According to DFT-PBEsol, orthorhombic ZnSiN<sub>2</sub> [Pna2<sub>1</sub>] has a calculated band gap E<sub>g</sub> of 3.40 eV.
According to r2SCAN with its own U and V, sillenite-type Bi<sub>12</sub>TiO<sub>20</sub> (on the r2SCAN structure) has a calculated band gap E<sub>g</sub> of 2.87 eV. In the lab, it shows a band gap of 3.1 eV (optical absorption edge).
According to B3LYP, stibnite Sb<sub>2</sub>S<sub>3</sub> (on the r2SCAN+rVV10 structure) has a calculated band gap E<sub>g</sub> of 2.29 eV. When it is measured, the band gap is 1.7 eV (antimonite).
According to optB88-vdW, LiAlO2 [P41212] has a calculated band gap E<sub>g</sub> of 4.80 eV.
At the hybrid DFT (HSE06) level, tetragonal RbH<sub>2</sub>PO<sub>4</sub> shows a calculated band gap E<sub>g</sub> of 7.19 eV.
At the AM05 level, cerussite (PbCO<sub>3</sub>) [Pnma] shows a calculated band gap E<sub>g</sub> of 3.40 eV. Experimentally, it has a band gap of 4.4 eV.
According to vdW-DF3-opt2, cubic RbBH<sub>4</sub> [F-43m] has a calculated band gap E<sub>g</sub> of 5.74 eV.
At the PBE0 level, marcasite-type OsP<sub>2</sub> (on the r2SCAN structure) shows a calculated band gap E<sub>g</sub> of 2.06 eV. In experiments on OsP2 (Pnnm), the band gap is 1.2 eV (powder, 300 K, optical reflectance).
According to optB86b-vdW, Cs<sub>2</sub>HgSe<sub>2</sub> [Pbam] has a calculated band gap E<sub>g</sub> of 1.83 eV. Measurements on it find an optical gap of 3.0 eV (at an unstated temperature, by diffuse reflectance, on a powder).
At the an optimally tuned hybrid with spin-orbit coupling level, c-Zr<sub>3</sub>N<sub>4</sub> (on the r2SCAN structure) shows a calculated band gap E<sub>g</sub> of 1.27 eV. Measurements on it find a band gap of 1.6 eV (cubic (c-Zr3N4)).
According to r2SCAN with spin-orbit coupling, CdIn<sub>2</sub>S<sub>4</sub> [Fd-3m] (on the r2SCAN structure) has a calculated band gap E<sub>g</sub> of 1.77 eV. When it is measured, the band gap is 2.28 eV (spinel, 300 K, indirect, allowed, optical).
According to LAK, Mg2Si [Fm-3m] has a calculated band gap E<sub>g</sub> of 0.84 eV. In the lab, Mg2Si (Fm-3m) shows a band gap of 0.78 eV (optical indirect gap).
According to PBE+U, zircon-type NdVO<sub>4</sub> (remark: 4f levels left out) has a calculated band gap E<sub>g</sub> of 3.00 eV. When it is measured, the band gap is 3.72 eV (zircon, single crystal, optical absorption).
According to r2SCAN0, SrMgF<sub>4</sub> [P2<sub>1</sub>] (on the r2SCAN structure) has a calculated band gap E<sub>g</sub> of 10.34 eV.
According to HISS, pyrite-type RuS<sub>2</sub> [Pa-3] (on the r2SCAN structure) has a calculated band gap E<sub>g</sub> of 2.29 eV. When it is measured, the band gap is 1.25 eV (pyrite, n-type).
According to r2SCAN0, M'-type YTaO<sub>4</sub> (on the r2SCAN structure) has a calculated band gap E<sub>g</sub> of 6.81 eV. In experiments on it, the optical gap is 5.1 eV (at an unstated temperature, from absorption and luminescence, on a powder).
At the B3LYP level, orthorhombic perovskite LaInO<sub>3</sub> shows a calculated band gap E<sub>g</sub> of 4.41 eV.
According to B3LYP, chalcopyrite ZnGeAs<sub>2</sub> [I-42d] has a calculated band gap E<sub>g</sub> of 0.77 eV. Experiment gives it a band gap of 1.15 eV (chalcopyrite, 300 K).
According to LC-ωPBE, rocksalt VO (on the r2SCAN+U structure) has a calculated band gap E<sub>g</sub> of 9.06 eV.
According to hybrid DFT (HSE06), Mg10Si3O14(OH)4 [Pnn2] has a calculated band gap E<sub>g</sub> of 7.11 eV.
At the PBE0 level, pyrophanite (MnTiO<sub>3</sub>) [R-3] (on the r2SCAN+U structure) shows a calculated band gap E<sub>g</sub> of 4.34 eV.
At the hybrid DFT (HSE06) level, Cs<sub>2</sub>Ag<sub>2</sub>TiS<sub>4</sub> [P4<sub>2</sub>/mcm] shows a calculated band gap E<sub>g</sub> of 2.48 eV. When Cs2Ag2TiS4 (P42/mcm) is measured, the optical gap is 2.44 eV (at an unstated temperature, from optical measurements).
At the r2SCANh level, hexagonal perovskite Ba<sub>5</sub>Ta<sub>4</sub>O<sub>15</sub> (on the r2SCAN structure) shows a calculated band gap E<sub>g</sub> of 4.40 eV. Experimentally, it has a band gap of 4.5 eV (powder, diffuse reflectance).
According to HSEsol, TlCl [Pm-3m] has a calculated band gap E<sub>g</sub> of 2.58 eV. In the lab, it shows a band gap of 3.22 eV (indirect).
At the BLYP level, YAG (Y<sub>3</sub>Al<sub>5</sub>O<sub>12</sub>) [Ia-3d] shows a calculated band gap E<sub>g</sub> of 4.63 eV. Experimentally, it has a band gap of 6.6 eV (garnet).
According to PBE+D3, FeBr<sub>2</sub> [P-3m1] (remark: D3 may have made this false) has a calculated band gap E<sub>g</sub> of 0.00 eV.
According to DFT (r2SCAN), perovskite TbMnO<sub>3</sub> (remark: 4f levels left out) has a calculated band gap E<sub>g</sub> of 0.93 eV. Experiment gives it a smallest direct gap of 1.7 eV (single crystal, 295 K, ellipsometry).
At the revTPSS level, PtSe2 [P-3m1] shows a calculated band gap E<sub>g</sub> of 0.00 eV. When PtSe2 (1T, P-3m1) is measured, the band gap is 0.62 eV (film, bilayer, scanning tunneling spectroscopy).
At the HSE06+D3 level, gamma-Bi<sub>2</sub>WO<sub>6</sub> shows a calculated band gap E<sub>g</sub> of 3.30 eV.
According to G0W0 from PBE, Ba<sub>2</sub>YInTe<sub>5</sub> [Cmc2<sub>1</sub>] (on the r2SCAN+rVV10 structure) has a calculated band gap E<sub>g</sub> of 1.55 eV. Experimentally, it has a band gap of 1.36 eV (powder, diffuse reflectance).
At the r2SCAN0 level, B1 RbCl (on the r2SCAN+rVV10 structure) shows a calculated band gap E<sub>g</sub> of 7.39 eV. When it is measured, the band gap is 8.3 eV.
At the G0W0 from r2SCAN level, Li2GeO3 [Cmc21] (on the r2SCAN structure) shows a calculated band gap E<sub>g</sub> of 7.09 eV. When Li2GeO3 (Cmc21) is measured, the optical gap is 6.0 eV.